Simulation summary

GaAlInB$_{5}$N$_{8}$ (space group Pm, No. 6) by r²SCAN => static dielectric constant 12
GaS (gallium(II) sulfide) (space group Pnnm, No. 58) by GGA-PBEsol => static dielectric constant 13 [measured: GaS (P63/mmc): static permittivity = 8.63 (average over crystal directions)]